Computed values

ZrCa2O4 [Pbam], (010) face, 19.6 Å film; HSEsol; calculated band gap Eg: 4.73 eV
AuVTi2 [P42/mmc], v_V× center, 32-atom cell, from the pure elements; PBEsol (remark: doubtful); formation energy E_f: 2.71 eV
Ni3AlAg2Cu9 [Cm]; HISS (remark: doubtful: it includes the strain energy of another functional's geometry); E_mix (ref. NiAgCu3 and NiAlCu3, both R3m): -27.09 meV per atom
Mo3TaS4Te4 [Pm], Sb_Te center (site 3 of 4), 1 in 8; HSE06; density of states within about 0.4 eV of the Fermi energy: 0.214 states/eV per atom
Zn2Cu2Sr3Sb4 [P-3m1]; HSE06; calculated E_gap (HOMO-LUMO): 0.179 eV
Tl2YAcSe4 [P2/m], In_Tl center (site 1 of 2), 1 in 8; r²SCAN; calculated largest gap near EF: 1.591 eV; calculated E_gap (HOMO-LUMO): 1.591 eV
NiIr9Ti2 [P4/mmm], Ir_Ti× center, 48-atom cell; HSE06; density of states within about 0.4 eV of the Fermi energy: 0.633 states/eV per atom
VTaSi [P-62m], H_i× center, 27-atom cell, from the pure elements; r2SCAN+D3(BJ) (remark: doubtful: it includes the strain energy of another functional's geometry); formation energy E_f: 0.20 eV
Mg4PdAl [I422]; r²SCAN; density of states within about 0.2 eV of the Fermi energy: 0.301 states/eV per atom
Cu2MgSiSSe3 [Cm], (010) face, 11.9 Å film; r²SCAN; γ_surf: 0.60 J/m^2
Bi2O2Se [C2/c]; PBEsol (remark: without LO-TO splitting); ω_max(Γ): 461 1/cm
Rh8Ir [I4/mmm]; r2SCAN+D3(BJ)+SOC; density of states within about 0.2 eV of the Fermi energy: 1.176 states/eV per atom
SnNiZr4 [P4/mcc], Pb_Sn center, 1 in 4; PBEsol; density of states within about 0.4 eV of the Fermi energy: 1.183 states/eV per atom
Cu4PtLa [F-43m], Ga_Pt center, 1 in 4; LDA; density of states within about 0.4 eV of the Fermi energy: 0.446 states/eV per atom
AlCr7VTa3 [P3m1], v_Cr× center (site 1 of 3), 36-atom cell, from the pure elements; PBEsol; formation energy E_f: 2.88 eV
ZnCd4S4Se [R3m], (11-20) face, 8.2 Å film; LDA (remark: doubtful: it includes the strain energy of another functional's geometry); γ_surf: 0.50 J/m^2
BiSeBr [P63mc], freestanding sheet, 1 layer; PBEsol+D3; calculated Eg^dir: 1.866 eV [experiment: BiSeBr (Pnma): smallest direct gap = 1.54 eV (film, room-temperature photoluminescence peak)]
PdNb [P4/mmm], (101) face, 9.2 Å film; SCAN+rVV10; γ_surf: 2.40 J/m^2
Ba2PtGa [R3m]; PET-OMAD-S (machine-learned potential); wavenumber of the lowest-lying optical phonon at the Brillouin zone centre (negative if imaginary): 47.78 1/cm
tetragonal Cr2B; LDA; density of states within about 0.4 eV of the Fermi energy: 0.834 states/eV per atom
MoNb4CN4 [P3m1], N_C× center, 40-atom cell; HSE06; density of states within about 0.4 eV of the Fermi energy: 0.072 states/eV per atom
RhPd, (0001) film, about 9 Å thick ({0001} on the underlying hexagonal axes), with Ni for the outermost Pd; rVV10 (remark: doubtful); work function: 5.14 eV
RuCeSiH [P4/nmm], V_H× center, 32-atom cell; PBEsol; density of states within about 0.4 eV of the Fermi energy: 1.837 states/eV per atom; spin polarization near the Fermi level: 30.42 %; M_tot per cell: 3.688 μB; maximum site-projected spin moment: 0.341 μB
zeta′-SnAu5; PET-OMAD-S (machine-learned potential); volume per atom: 17.8 Å3/atom [experiment: volume = 17.88 Å³/atom (diffraction)]